1. B2 YIr: r²SCANh average volume per atom 19.9 Å3/atom; vs measured: volume 19.65 Å³/atom (diffraction)
2. Pr2Te4O11 (C2/c): DFT (PBE) average volume per atom 16.4 Å3/atom; vs measured: volume 14.89 Å³/atom (diffraction)
3. A15 Mo₃Si (Pm3̄n): vdW-DF2 average volume per atom 15.7 Å3/atom; vs measured: volume 14.61 Å³/atom (diffraction)
4. LaPO4 (P21/c): r²SCANh average volume per atom 12.8 Å3/atom; vs measured: volume 12.66 Å³/atom (diffraction)